Relaxed structures from a DFT study of interstitial Pt in LiNbO3 (R3c)

They can include metastable forms and reference structures, such as a clean host or a free molecule. Learned potentials proposed many of the starting structures, and made any amorphous part.

A periodic cell (Li16Nb16O48Pt, charge +4), relaxed in r2SCAN with forces of up to 0.56 eV/Å left:
81
Lattice="-5.1376 -8.8986 0 -10.2753 0 0 -5.1376 -2.9662 -9.2559" pbc="T T T"
Li -12.82 -7.356 -9.254
Nb -17.897 -10.366 -8.61
Nb -12.91 -10.312 -8.612
Nb -15.462 -6.025 -8.613
Nb -10.28 -5.929 -8.427
O -14.551 -10.58 -7.67
O -9.423 -10.463 -7.726
O -17.299 -8.822 -7.668
O -14.423 -7.312 -7.667
O -14.647 -4.416 -7.731
O -6.794 -2.923 -7.727
O -12.181 -8.901 -7.624
O -9.267 -7.291 -7.603
O -11.971 -6.152 -7.61
O -6.776 -6.089 -7.624
O -9.619 -4.379 -7.591
O -11.91 -2.814 -7.624
Li -10.294 -8.817 -6.976
Li -12.78 -4.487 -6.977
Li -7.776 -4.495 -6.953
Li -15.423 -8.906 -6.9
Nb -5.145 -2.963 -6.778
Nb -7.679 -7.487 -6.234
Nb -12.939 -7.418 -6.235
Nb -10.248 -2.896 -6.228
O -11.188 -7.644 -5.355
O -8.358 -5.855 -5.357
O -11.321 -4.309 -5.361
O -10.982 -10.434 -5.313
O -16.118 -10.308 -5.34
O -13.873 -8.795 -5.345
O -8.706 -8.779 -5.315
O -16.306 -7.604 -5.331
O -13.544 -5.891 -5.311
O -6.051 -4.286 -5.314
O -13.838 -3.093 -5.317
O -8.62 -3.136 -5.3
Li -10.288 -5.936 -4.813
Li -12.909 -10.359 -4.643
Li -17.961 -10.348 -4.637
Li -15.416 -5.986 -4.635
Pt -5.147 -2.972 -4.113
Nb -10.339 -8.764 -3.961
Nb -7.81 -4.569 -3.953
Nb -12.71 -4.475 -3.963
Nb -15.426 -8.9 -3.895
O -4.301 -4.515 -3.062
O -4.25 -1.463 -3.056
O -11.938 -9.09 -3.021
O -6.835 -9.127 -3.029
O -14.772 -7.339 -3.023
O -9.574 -7.343 -3.014
O -11.867 -5.851 -3.013
O -6.75 -5.8 -3.009
O -9.432 -4.609 -3.018
O -6.889 -2.953 -3.04
O -12.19 -2.941 -3.011
O -9.26 -1.353 -3.024
Li -7.68 -7.471 -2.335
Li -12.919 -7.432 -2.333
Li -10.272 -2.91 -2.331
Li -5.183 -2.965 -1.759
Nb -10.287 -5.935 -1.612
Nb -5.167 -5.921 -1.581
Nb -7.703 -1.478 -1.582
Nb -2.591 -1.505 -1.584
O -8.419 -8.838 -0.774
O -13.742 -6.107 -0.765
O -8.71 -2.864 -0.771
O -13.516 -8.833 -0.723
O -11.252 -7.312 -0.705
O -6.164 -7.285 -0.723
O -8.619 -6.082 -0.698
O -11 -4.415 -0.705
O -3.596 -2.83 -0.655
O -11.189 -1.697 -0.725
O -5.812 -4.401 -0.646
O -6.063 -1.681 -0.636
Li -15.428 -8.909 -0.526
Li -2.655 -4.454 -0.014
Li -5.12 -0.054 -0.002

A periodic cell (Li16Nb16O48Pt, charge +2), relaxed in r2SCAN with forces of up to 0.30 eV/Å left:
81
Lattice="-5.1376 -8.8986 0 -10.2753 0 0 -5.1376 -2.9662 -9.2559" pbc="T T T"
Li -7.723 -7.394 -9.254
Nb -17.855 -10.385 -8.587
Nb -12.933 -10.302 -8.648
Nb -15.407 -5.912 -8.544
Nb -10.288 -5.92 -8.426
O -9.355 -10.526 -7.767
O -12.259 -8.783 -7.759
O -14.542 -10.577 -7.68
O -14.442 -7.281 -7.658
O -6.802 -6.118 -7.654
O -14.749 -4.342 -7.718
O -6.813 -2.887 -7.725
O -17.244 -8.848 -7.643
O -9.27 -7.287 -7.609
O -11.984 -6.075 -7.632
O -9.573 -4.381 -7.617
O -11.86 -2.863 -7.633
Li -10.328 -8.811 -7.108
Li -7.737 -4.484 -6.978
Li -15.371 -8.905 -6.89
Li -12.894 -4.436 -6.94
Nb -5.273 -2.728 -6.57
Nb -7.648 -7.472 -6.248
Nb -12.896 -7.389 -6.238
Nb -10.247 -2.954 -6.21
O -11.119 -10.015 -5.789
O -16.083 -10.32 -5.358
O -8.677 -8.795 -5.354
O -11.2 -7.489 -5.352
O -13.57 -5.836 -5.37
O -13.864 -8.753 -5.345
O -16.301 -7.598 -5.298
O -8.318 -5.856 -5.35
O -11.277 -4.313 -5.344
O -6 -4.241 -5.274
O -8.571 -3.143 -5.324
O -13.803 -3.033 -5.3
Li -12.883 -10.334 -4.712
Li -10.284 -5.923 -4.662
Li -17.909 -10.341 -4.625
Li -15.388 -5.978 -4.592
Nb -10.34 -8.852 -4.064
Nb -7.743 -4.563 -3.953
Pt -5.101 -2.9 -4.038
Nb -15.409 -8.941 -3.881
Nb -12.812 -4.459 -3.947
O -11.957 -9.142 -3.114
O -6.842 -9.131 -3.055
O -9.624 -7.399 -3.096
O -11.799 -5.826 -3.066
O -14.737 -7.455 -2.951
O -6.691 -5.806 -3.003
O -9.367 -4.614 -3.028
O -12.2 -2.931 -3.017
O -6.879 -2.938 -3.036
O -9.262 -1.423 -3.039
O -4.212 -1.392 -3.008
O -4.115 -4.868 -2.915
Li -7.724 -7.474 -2.361
Li -12.846 -7.446 -2.355
Li -10.285 -2.958 -2.286
Li -5.146 -3.062 -1.733
Nb -10.322 -5.924 -1.649
Nb -7.693 -1.493 -1.608
Nb -2.577 -1.497 -1.584
Nb -5.118 -5.988 -1.528
O -8.434 -8.846 -0.774
O -8.599 -6.127 -0.798
O -13.468 -8.855 -0.74
O -6.14 -7.371 -0.704
O -11.244 -7.342 -0.741
O -13.707 -6.135 -0.671
O -10.959 -4.421 -0.726
O -8.695 -2.859 -0.749
O -3.578 -2.841 -0.665
O -11.172 -1.692 -0.744
O -6.033 -1.711 -0.675
O -5.792 -4.444 -0.626
Li -15.379 -8.944 -0.209
Li -7.708 -4.439 -0.004
Li -5.114 -0.064 -0.013

A periodic cell (Li16Nb16O48Pt, charge +3, atomic moments summing to 0.9 μB), relaxed in r2SCAN with forces of up to 0.34 eV/Å left:
81
Lattice="-5.1376 -8.8986 0 -10.2753 0 0 -5.1376 -2.9662 -9.2559" pbc="T T T"
Li -12.814 -7.372 -9.25
Nb -17.869 -10.37 -8.607
Nb -12.909 -10.306 -8.627
Nb -15.428 -5.974 -8.58
Nb -10.279 -5.935 -8.427
O -9.393 -10.503 -7.775
O -14.536 -10.579 -7.677
O -12.191 -8.86 -7.667
O -17.273 -8.835 -7.658
O -14.423 -7.302 -7.667
O -14.69 -4.384 -7.724
O -6.79 -2.911 -7.74
O -9.268 -7.299 -7.607
O -11.979 -6.118 -7.63
O -6.785 -6.108 -7.647
O -9.599 -4.38 -7.612
O -11.881 -2.834 -7.636
Li -10.295 -8.848 -6.982
Li -12.827 -4.467 -6.955
Li -7.763 -4.493 -6.979
Li -15.394 -8.91 -6.893
Nb -5.19 -2.876 -6.687
Nb -7.662 -7.473 -6.24
Nb -12.907 -7.407 -6.234
Nb -10.245 -2.926 -6.224
O -11.019 -10.244 -5.533
O -16.094 -10.308 -5.355
O -11.179 -7.567 -5.355
O -8.346 -5.858 -5.36
O -11.298 -4.308 -5.356
O -13.858 -8.777 -5.347
O -8.685 -8.783 -5.332
O -16.297 -7.599 -5.324
O -13.545 -5.872 -5.336
O -6.04 -4.286 -5.305
O -13.81 -3.08 -5.323
O -8.596 -3.141 -5.32
Li -12.887 -10.35 -4.667
Li -10.289 -5.915 -4.711
Li -17.933 -10.35 -4.641
Li -15.395 -5.978 -4.609
Pt -5.135 -2.945 -4.086
Nb -10.326 -8.783 -3.998
Nb -7.771 -4.563 -3.961
Nb -15.413 -8.915 -3.893
Nb -12.753 -4.467 -3.948
O -11.936 -9.104 -3.063
O -6.907 -2.932 -3.052
O -6.834 -9.125 -3.048
O -14.751 -7.381 -3.005
O -9.581 -7.354 -3.045
O -11.827 -5.84 -3.039
O -6.723 -5.798 -3.006
O -4.206 -4.68 -2.989
O -9.401 -4.615 -3.031
O -12.186 -2.931 -3.016
O -9.256 -1.378 -3.038
O -4.231 -1.421 -3.042
Li -7.686 -7.463 -2.347
Li -12.879 -7.441 -2.343
Li -10.27 -2.927 -2.312
Li -5.153 -3.005 -1.751
Nb -10.291 -5.917 -1.624
Nb -5.129 -5.948 -1.566
Nb -7.694 -1.484 -1.598
Nb -2.578 -1.492 -1.587
O -8.419 -8.832 -0.78
O -8.704 -2.858 -0.764
O -13.487 -8.837 -0.742
O -11.235 -7.32 -0.724
O -6.15 -7.316 -0.723
O -13.711 -6.119 -0.735
O -8.603 -6.086 -0.73
O -10.975 -4.405 -0.715
O -3.578 -2.825 -0.657
O -11.178 -1.686 -0.732
O -6.046 -1.699 -0.663
O -5.792 -4.415 -0.644
Li -15.388 -8.913 -0.334
Li -2.612 -4.433 -0.008
Li -5.111 -0.065 -0.007

A periodic cell (Li16Nb16O48Pt, charge +5, atomic moments summing to 0.9 μB), relaxed in r2SCAN with forces of up to 0.14 eV/Å left:
81
Lattice="-5.1376 -8.8986 0 -10.2753 0 0 -5.1376 -2.9662 -9.2559" pbc="T T T"
Nb -17.889 -10.369 -8.613
Nb -12.928 -10.294 -8.618
Nb -15.473 -6.046 -8.628
Nb -10.284 -5.933 -8.426
O -14.56 -10.573 -7.665
O -9.42 -10.476 -7.702
O -17.294 -8.824 -7.664
O -14.424 -7.317 -7.663
O -14.625 -4.438 -7.739
O -6.817 -2.932 -7.732
O -12.183 -8.91 -7.612
O -9.269 -7.293 -7.591
O -11.97 -6.154 -7.598
O -6.769 -6.096 -7.614
O -9.634 -4.375 -7.585
O -11.917 -2.809 -7.609
Li -10.304 -8.821 -6.993
Li -12.767 -4.488 -6.992
Li -7.793 -4.513 -6.992
Li -15.421 -8.904 -6.894
Nb -5.165 -3.01 -6.835
Nb -7.672 -7.518 -6.244
Nb -12.956 -7.409 -6.237
Nb -10.242 -2.883 -6.233
O -8.375 -5.865 -5.368
O -11.33 -4.301 -5.351
O -10.943 -10.446 -5.295
O -16.115 -10.304 -5.335
O -13.871 -8.793 -5.34
O -8.704 -8.788 -5.296
O -16.308 -7.606 -5.325
O -11.192 -7.648 -5.345
O -13.548 -5.887 -5.294
O -6.046 -4.266 -5.317
O -13.871 -3.093 -5.287
O -8.616 -3.132 -5.292
Li -10.306 -5.934 -4.866
Li -17.933 -10.345 -4.609
Li -12.91 -10.345 -4.635
Li -15.428 -5.99 -4.627
Pt -5.155 -2.955 -4.106
Nb -10.331 -8.734 -3.952
Nb -7.847 -4.598 -3.991
Nb -15.416 -8.9 -3.892
Nb -12.696 -4.484 -3.948
O -4.316 -4.465 -3.066
O -6.83 -2.967 -3.066
O -11.937 -9.118 -3.025
O -6.821 -9.132 -3.02
O -14.783 -7.332 -3.018
O -9.558 -7.328 -3.005
O -11.866 -5.863 -3.002
O -6.737 -5.766 -3.018
O -9.439 -4.607 -3.015
O -12.197 -2.938 -3.009
O -4.264 -1.455 -3.05
O -9.242 -1.35 -3.016
Li -7.671 -7.473 -2.337
Li -12.927 -7.425 -2.334
Li -10.26 -2.907 -2.337
Li -5.145 -2.962 -1.747
Nb -10.289 -5.937 -1.611
Nb -5.173 -5.916 -1.58
Nb -7.703 -1.464 -1.561
Nb -2.59 -1.505 -1.578
O -8.414 -8.833 -0.772
O -13.747 -6.117 -0.762
O -8.706 -2.867 -0.777
O -13.522 -8.83 -0.706
O -11.249 -7.316 -0.699
O -6.169 -7.274 -0.717
O -8.62 -6.07 -0.693
O -11.01 -4.419 -0.706
O -11.186 -1.698 -0.717
Li -15.438 -8.901 -0.624
O -5.805 -4.394 -0.643
O -3.587 -2.821 -0.637
O -6.062 -1.688 -0.634
Li -2.665 -4.456 -0.026
Li -7.679 -4.382 -0.013
Li -5.109 -0.064 -0.015

A periodic cell (Li16Nb16O48Pt, charge +6, atomic moments summing to 1.8 μB), relaxed in r2SCAN with forces of up to 0.30 eV/Å left:
81
Lattice="-5.1376 -8.8986 0 -10.2753 0 0 -5.1376 -2.9662 -9.2559" pbc="T T T"
Li -10.247 -11.783 -9.252
Nb -17.969 -10.364 -8.81
Nb -12.92 -10.303 -8.495
Nb -10.314 -6.041 -8.51
Nb -15.313 -5.914 -8.497
O -9.295 -10.646 -7.653
O -17.398 -8.893 -7.644
O -12.13 -8.818 -7.599
O -14.411 -7.33 -7.59
O -11.978 -6.099 -7.587
O -6.78 -6.147 -7.599
O -9.611 -4.415 -7.61
O -6.719 -2.806 -7.603
O -11.834 -2.742 -7.641
O -14.516 -10.48 -7.504
O -9.346 -7.326 -7.521
O -14.672 -4.441 -7.514
Li -10.249 -8.999 -7.061
Li -15.504 -8.863 -7.045
Li -12.78 -4.385 -7.046
Li -7.692 -4.459 -6.886
Li -18 -10.397 -6.431
Nb -12.844 -7.421 -6.28
Nb -7.641 -7.321 -6.298
Nb -10.228 -3.1 -6.332
Nb -5.265 -2.942 -6.317
O -10.871 -10.303 -5.308
O -13.807 -8.809 -5.293
O -16.328 -7.702 -5.312
O -11.158 -7.555 -5.297
O -13.564 -5.885 -5.3
O -8.373 -5.902 -5.309
O -6.138 -4.307 -5.326
O -11.341 -4.246 -5.294
O -8.631 -3.161 -5.307
O -16.34 -10.377 -5.215
O -8.546 -8.959 -5.231
O -13.668 -2.92 -5.219
Li -10.227 -5.854 -4.608
Li -5.231 -5.928 -4.626
Li -7.669 -1.556 -4.614
Pt -2.561 -1.49 -4.15
Nb -15.217 -8.85 -3.93
Nb -10.405 -8.743 -3.937
Nb -12.913 -4.652 -3.926
Nb -7.698 -4.436 -3.903
O -11.957 -9.089 -2.994
O -9.555 -7.37 -3.001
O -14.72 -7.345 -2.988
O -11.855 -5.827 -2.979
O -6.691 -5.806 -3.013
O -9.389 -4.667 -3.017
O -4.262 -4.58 -3.006
O -7.039 -2.898 -3.002
O -9.309 -1.39 -3.008
O -4.099 -1.342 -2.96
O -6.815 -9.126 -2.948
O -12.201 -2.889 -2.947
Li -12.838 -7.431 -2.333
Li -7.707 -7.379 -2.326
Li -10.245 -2.989 -2.317
Li -5.164 -2.979 -2.299
Nb -10.236 -5.869 -1.583
Nb -5.216 -5.935 -1.588
Nb -7.685 -1.54 -1.573
Nb -2.562 -1.465 -1.274
O -13.555 -8.862 -0.764
O -11.244 -7.317 -0.773
O -13.749 -6.083 -0.758
O -6.162 -7.279 -0.678
O -10.939 -4.38 -0.673
O -5.829 -4.374 -0.662
O -8.712 -2.87 -0.66
O -6.038 -1.694 -0.668
O -8.458 -8.836 -0.557
O -8.589 -6.11 -0.649
O -3.523 -2.887 -0.562
O -11.14 -1.6 -0.547
Li -7.711 -4.451 -0.054
Li -12.794 -4.492 -0.004
Li -5.221 -0.025 -0.02

A periodic cell (Li16Nb16O48Pt), relaxed in r2SCAN with forces of up to 0.36 eV/Å left:
81
Lattice="-5.1376 -8.8986 0 -10.2753 0 0 -5.1376 -2.9662 -9.2559" pbc="T T T"
Li -17.924 -7.433 -9.194
Li -12.841 -7.431 -8.848
Nb -17.973 -10.374 -8.599
Nb -12.8 -10.407 -8.61
Nb -10.261 -5.94 -8.566
Nb -15.398 -5.847 -8.608
O -14.507 -10.557 -7.756
O -9.364 -10.539 -7.706
O -17.284 -8.83 -7.688
O -9.295 -7.31 -7.651
O -14.404 -7.25 -7.653
O -11.932 -6.097 -7.652
O -6.754 -6.125 -7.668
O -14.704 -4.356 -7.696
O -9.598 -4.392 -7.665
O -11.824 -2.816 -7.722
O -6.655 -2.802 -7.672
O -12.19 -8.844 -7.647
Li -7.671 -4.436 -7.133
Li -15.382 -8.89 -6.968
Li -10.303 -8.897 -7.028
Li -12.815 -4.436 -6.979
Nb -7.676 -7.432 -6.277
Nb -10.263 -2.92 -6.315
Nb -12.891 -7.384 -6.239
Nb -5.057 -2.908 -6.208
O -13.546 -3.06 -5.571
O -16.056 -10.278 -5.441
O -10.936 -10.261 -5.408
O -8.681 -8.764 -5.357
O -11.164 -7.507 -5.363
O -8.413 -5.868 -5.421
O -13.467 -5.797 -5.421
O -6.091 -4.352 -5.449
O -11.216 -4.277 -5.366
O -8.56 -3.082 -5.429
O -13.833 -8.743 -5.328
O -16.313 -7.575 -5.336
Li -15.367 -5.95 -4.796
Li -17.877 -10.29 -4.735
Li -10.283 -5.846 -4.655
Li -12.837 -10.342 -4.635
Nb -7.704 -4.443 -4.148
Nb -10.313 -8.72 -4.017
Nb -12.786 -4.328 -3.988
Nb -15.41 -8.928 -3.89
O -4.274 -5.071 -3.265
O -11.951 -9.069 -3.082
O -6.835 -9.089 -3.097
O -9.566 -7.288 -3.068
O -7.063 -2.95 -3.058
O -11.916 -2.831 -3.1
O -11.831 -5.71 -3.041
O -6.778 -5.716 -3.004
O -9.298 -4.604 -3.049
Pt -4.573 -3.109 -3.037
O -9.248 -1.387 -3.049
O -4.201 -1.138 -2.964
O -14.746 -7.485 -2.922
Li -7.668 -7.461 -2.335
Li -12.854 -7.352 -2.341
Li -10.17 -2.939 -2.343
Nb -2.598 -1.606 -1.689
Nb -10.281 -5.881 -1.63
Nb -5.144 -5.893 -1.625
Li -7.677 -4.423 -1.645
Nb -7.635 -1.454 -1.641
O -8.304 -8.864 -0.755
O -11.257 -7.274 -0.779
O -6.121 -7.29 -0.764
O -8.565 -5.999 -0.751
O -8.606 -2.901 -0.76
O -13.505 -8.84 -0.745
O -13.742 -6.051 -0.734
O -10.947 -4.377 -0.727
O -11.139 -1.67 -0.744
O -6.014 -1.628 -0.696
O -5.958 -4.446 -0.628
O -3.414 -2.835 -0.496
Li -15.414 -8.886 -0.062
Li -10.206 -8.886 -0.064

A periodic cell (Li16Nb16O48Pt, charge +1, atomic moments summing to 0.9 μB), relaxed in r2SCAN with forces of up to 0.27 eV/Å left:
81
Lattice="-5.1376 -8.8986 0 -10.2753 0 0 -5.1376 -2.9662 -9.2559" pbc="T T T"
Li -17.942 -7.407 -9.253
Li -12.836 -7.423 -8.839
Nb -17.959 -10.37 -8.603
Nb -12.807 -10.362 -8.59
Nb -15.369 -5.893 -8.579
Nb -10.283 -5.931 -8.592
O -14.514 -10.555 -7.75
O -9.368 -10.535 -7.714
O -17.278 -8.827 -7.699
O -9.26 -7.275 -7.711
O -11.929 -6.106 -7.654
O -6.768 -6.105 -7.708
O -14.688 -4.366 -7.71
O -9.581 -4.397 -7.71
O -11.848 -2.83 -7.701
O -6.687 -2.814 -7.682
O -12.167 -8.842 -7.628
O -14.394 -7.267 -7.645
Li -7.684 -4.445 -7.109
Li -15.39 -8.895 -6.967
Li -10.262 -8.863 -7.018
Li -12.824 -4.447 -6.966
Nb -7.674 -7.427 -6.29
Nb -10.265 -2.928 -6.323
Nb -5.1 -2.899 -6.29
Nb -12.861 -7.382 -6.204
O -16.071 -10.3 -5.439
O -10.925 -10.294 -5.365
O -8.693 -8.75 -5.38
O -16.303 -7.582 -5.361
O -11.143 -7.507 -5.366
O -8.394 -5.858 -5.439
O -13.476 -5.818 -5.401
O -11.245 -4.292 -5.382
O -6.069 -4.329 -5.422
O -13.682 -3.085 -5.429
O -8.573 -3.097 -5.433
O -13.826 -8.761 -5.331
Li -17.912 -10.298 -4.734
Li -15.369 -5.943 -4.75
Li -10.251 -5.856 -4.664
Li -12.831 -10.361 -4.635
Nb -7.689 -4.441 -4.143
Nb -10.308 -8.739 -3.993
Nb -12.747 -4.348 -3.968
Nb -15.389 -8.926 -3.927
O -4.236 -5.053 -3.216
O -11.96 -9.059 -3.082
O -6.843 -9.085 -3.103
O -9.561 -7.283 -3.065
O -7.071 -2.947 -3.062
O -11.935 -2.843 -3.092
O -9.264 -1.387 -3.059
O -11.818 -5.738 -3.035
O -6.761 -5.723 -3.009
O -9.29 -4.617 -3.05
O -14.762 -7.483 -2.946
Pt -4.533 -3.106 -2.87
O -4.197 -1.124 -2.939
Li -7.671 -7.422 -2.361
Li -12.86 -7.366 -2.33
Li -10.166 -2.967 -2.35
Nb -2.483 -1.464 -1.666
Nb -10.271 -5.889 -1.631
Nb -5.155 -5.919 -1.61
Li -7.68 -4.419 -1.641
Nb -7.654 -1.449 -1.647
O -13.503 -8.829 -0.754
O -11.245 -7.274 -0.76
O -6.127 -7.317 -0.757
O -8.619 -2.9 -0.764
O -3.528 -2.877 -0.77
O -8.319 -8.842 -0.745
O -13.744 -6.07 -0.737
O -8.555 -6.003 -0.736
O -10.933 -4.359 -0.743
O -11.125 -1.63 -0.725
O -6.034 -1.625 -0.703
O -5.977 -4.471 -0.628
Li -10.219 -8.889 -0.069
Li -15.384 -8.87 -0.044

A periodic cell (Li16Nb16O48Pt, charge -2), relaxed in r2SCAN with forces of up to 0.28 eV/Å left:
81
Lattice="-5.1376 -8.8986 0 -10.2753 0 0 -5.1376 -2.9662 -9.2559" pbc="T T T"
Li -17.899 -7.458 -9.206
Li -12.825 -7.415 -8.85
Nb -17.954 -10.427 -8.686
Nb -15.378 -5.906 -8.708
Nb -12.819 -10.392 -8.626
Nb -10.261 -5.939 -8.547
O -14.511 -10.551 -7.741
O -9.384 -10.5 -7.72
O -14.732 -4.374 -7.686
O -11.819 -2.839 -7.707
O -6.699 -2.818 -7.695
O -17.322 -8.859 -7.64
O -12.184 -8.85 -7.643
O -14.397 -7.279 -7.65
O -9.31 -7.308 -7.631
O -11.935 -6.09 -7.63
O -6.74 -6.109 -7.645
O -9.594 -4.392 -7.628
Li -7.674 -4.464 -7.179
Li -15.4 -8.911 -6.983
Li -10.281 -8.9 -7.031
Li -12.845 -4.45 -6.989
Nb -5.02 -2.911 -6.369
Nb -7.595 -7.428 -6.349
Nb -10.282 -2.928 -6.3
Nb -12.917 -7.391 -6.236
O -13.571 -3.077 -5.535
O -16.072 -10.278 -5.426
O -10.927 -10.267 -5.398
O -11.185 -7.493 -5.365
O -8.409 -5.858 -5.423
O -13.486 -5.806 -5.411
O -6.072 -4.255 -5.373
O -8.582 -3.06 -5.403
O -13.815 -8.771 -5.312
O -8.672 -8.687 -5.294
O -16.263 -7.574 -5.33
O -11.214 -4.285 -5.339
Li -17.906 -10.261 -4.764
Li -15.382 -5.914 -4.81
Li -10.266 -5.877 -4.655
Li -12.799 -10.368 -4.645
Nb -7.69 -4.482 -4.213
Nb -10.302 -8.788 -4.12
Nb -12.804 -4.318 -3.975
Nb -15.411 -8.926 -3.878
O -4.293 -5.068 -3.271
O -6.83 -9.078 -3.075
O -11.958 -9.048 -3.063
O -11.92 -2.821 -3.093
O -9.628 -7.312 -3.03
O -11.866 -5.705 -3.033
O -6.778 -5.731 -2.996
O -9.303 -4.582 -3.02
Pt -4.571 -3.118 -2.966
O -7.058 -2.949 -3.014
O -9.265 -1.388 -3.035
O -14.736 -7.486 -2.911
O -4.19 -1.149 -2.95
Li -7.714 -7.463 -2.364
Li -12.841 -7.38 -2.355
Li -10.168 -2.944 -2.344
Nb -10.23 -5.89 -1.716
Li -7.714 -4.373 -1.683
Nb -2.627 -1.619 -1.685
Nb -7.555 -1.461 -1.718
Nb -5.162 -5.881 -1.628
O -8.326 -8.859 -0.752
O -6.111 -7.294 -0.753
O -8.537 -6.007 -0.756
O -11.144 -1.659 -0.756
O -13.5 -8.845 -0.743
O -11.251 -7.209 -0.711
O -13.755 -6.031 -0.746
O -10.953 -4.368 -0.727
O -8.599 -2.867 -0.703
O -5.977 -1.625 -0.672
O -5.963 -4.441 -0.599
O -3.377 -2.816 -0.412
Li -15.398 -8.909 -0.11
Li -10.217 -8.86 -0.061

A periodic cell (Li16Nb16O48Pt, charge -1, atomic moments summing to 0.9 μB), relaxed in r2SCAN with forces of up to 0.30 eV/Å left:
81
Lattice="-5.1376 -8.8986 0 -10.2753 0 0 -5.1376 -2.9662 -9.2559" pbc="T T T"
Li -17.912 -7.452 -9.207
Li -12.83 -7.415 -8.851
Nb -17.97 -10.429 -8.665
Nb -15.376 -5.87 -8.668
Nb -12.812 -10.396 -8.62
Nb -10.262 -5.939 -8.55
O -14.509 -10.556 -7.748
O -9.377 -10.506 -7.707
O -17.306 -8.85 -7.666
O -14.402 -7.266 -7.651
O -6.742 -6.111 -7.652
O -14.718 -4.361 -7.694
O -11.82 -2.83 -7.71
O -6.68 -2.813 -7.69
O -12.188 -8.849 -7.645
O -9.304 -7.309 -7.641
O -11.937 -6.093 -7.638
O -9.595 -4.393 -7.638
Li -7.676 -4.451 -7.182
Li -15.39 -8.909 -6.985
Li -10.288 -8.891 -7.023
Li -12.832 -4.444 -6.979
Nb -7.614 -7.445 -6.341
Nb -10.272 -2.924 -6.302
Nb -5.038 -2.9 -6.307
Nb -12.913 -7.388 -6.236
O -13.567 -3.071 -5.548
O -16.067 -10.279 -5.431
O -10.932 -10.27 -5.393
O -11.18 -7.501 -5.367
O -8.409 -5.872 -5.417
O -13.481 -5.804 -5.409
O -6.069 -4.286 -5.394
O -8.571 -3.074 -5.413
O -13.823 -8.763 -5.321
O -8.685 -8.719 -5.328
O -16.285 -7.579 -5.334
O -11.218 -4.282 -5.35
Li -17.898 -10.27 -4.754
Li -15.374 -5.936 -4.781
Li -10.283 -5.864 -4.655
Li -12.816 -10.36 -4.647
Nb -7.7 -4.49 -4.201
Nb -10.299 -8.748 -4.078
Nb -12.797 -4.317 -3.975
Nb -15.412 -8.928 -3.883
O -4.28 -5.063 -3.257
O -6.834 -9.085 -3.085
O -11.954 -9.048 -3.069
O -9.598 -7.296 -3.053
O -11.914 -2.826 -3.093
O -11.849 -5.705 -3.037
O -6.772 -5.725 -3.002
O -9.3 -4.585 -3.019
Pt -4.568 -3.109 -2.984
O -7.061 -2.949 -3.024
O -9.257 -1.385 -3.041
O -4.201 -1.139 -2.955
O -14.744 -7.481 -2.922
Li -12.848 -7.362 -2.358
Li -7.693 -7.463 -2.349
Li -10.165 -2.935 -2.34
Nb -10.252 -5.877 -1.676
Li -7.703 -4.387 -1.676
Nb -2.624 -1.617 -1.688
Nb -7.569 -1.47 -1.708
Nb -5.154 -5.884 -1.622
O -8.318 -8.861 -0.756
O -6.116 -7.293 -0.759
O -8.549 -6.003 -0.756
O -11.144 -1.67 -0.75
O -13.5 -8.847 -0.738
O -11.247 -7.237 -0.743
O -13.748 -6.045 -0.744
O -10.951 -4.376 -0.718
O -8.609 -2.879 -0.722
O -5.99 -1.628 -0.678
O -5.961 -4.444 -0.609
O -3.388 -2.82 -0.434
Li -15.413 -8.904 -0.098
Li -10.209 -8.866 -0.06

A periodic cell (Li16Nb16O48Pt, charge +6, atomic moments summing to 1.8 μB), relaxed in r2SCAN:
81
Lattice="-5.1376 -8.8986 0 -10.2753 0 0 -5.1376 -2.9662 -9.2559" pbc="T T T"
Nb -17.856 -10.362 -8.626
Nb -12.918 -10.285 -8.618
Nb -15.463 -6.053 -8.627
Nb -10.274 -5.926 -8.419
O -14.547 -10.563 -7.664
O -9.404 -10.444 -7.73
O -17.278 -8.817 -7.665
O -14.415 -7.32 -7.661
O -14.611 -4.433 -7.735
O -6.798 -2.924 -7.727
O -12.178 -8.906 -7.602
O -9.251 -7.282 -7.586
O -11.958 -6.154 -7.589
O -6.748 -6.09 -7.601
O -9.617 -4.368 -7.584
O -11.9 -2.796 -7.603
Li -10.3 -8.805 -7.023
Li -12.744 -4.478 -7.023
Li -7.774 -4.515 -7.014
Li -15.413 -8.902 -6.885
Nb -5.127 -2.973 -6.874
Nb -7.662 -7.522 -6.25
Nb -12.964 -7.403 -6.245
Nb -10.208 -2.868 -6.244
O -8.35 -5.863 -5.354
O -11.297 -4.304 -5.361
O -10.928 -10.461 -5.293
O -16.093 -10.308 -5.329
O -13.864 -8.781 -5.331
O -8.698 -8.799 -5.293
O -16.305 -7.615 -5.32
O -11.186 -7.634 -5.349
O -13.555 -5.876 -5.283
O -6.029 -4.236 -5.296
O -13.865 -3.108 -5.298
O -8.585 -3.127 -5.287
Li -10.281 -5.934 -4.882
Li -17.914 -10.348 -4.623
Li -12.908 -10.329 -4.625
Li -15.43 -6.013 -4.627
Pt -5.14 -2.969 -4.112
Nb -10.327 -8.705 -3.985
Nb -7.855 -4.591 -3.984
Nb -12.645 -4.499 -3.988
Nb -15.413 -8.898 -3.888
O -4.306 -4.416 -3.072
O -6.809 -2.968 -3.063
O -4.298 -1.516 -3.073
O -11.905 -9.138 -3.031
O -6.826 -9.146 -3.022
O -14.781 -7.323 -3.014
O -9.543 -7.327 -3.009
O -11.846 -5.869 -3.012
O -6.698 -5.742 -3.021
O -9.442 -4.599 -3.014
O -12.229 -2.936 -3.016
O -9.232 -1.34 -3.012
Li -7.659 -7.479 -2.343
Li -12.921 -7.42 -2.341
Li -10.256 -2.898 -2.341
Li -5.15 -2.965 -1.73
Nb -10.274 -5.936 -1.61
Nb -5.169 -5.931 -1.556
Nb -7.695 -1.463 -1.559
Nb -2.564 -1.504 -1.557
O -8.405 -8.832 -0.773
O -13.727 -6.111 -0.774
O -8.7 -2.864 -0.775
O -13.504 -8.827 -0.705
O -11.226 -7.321 -0.706
O -6.158 -7.289 -0.709
O -8.601 -6.065 -0.699
O -11.002 -4.418 -0.705
O -11.17 -1.692 -0.71
Li -15.416 -8.904 -0.647
O -5.787 -4.401 -0.629
O -3.581 -2.821 -0.641
O -6.055 -1.69 -0.626
Li -2.66 -4.455 -0.036
Li -7.667 -4.373 -0.023
Li -5.094 -0.07 -0.023
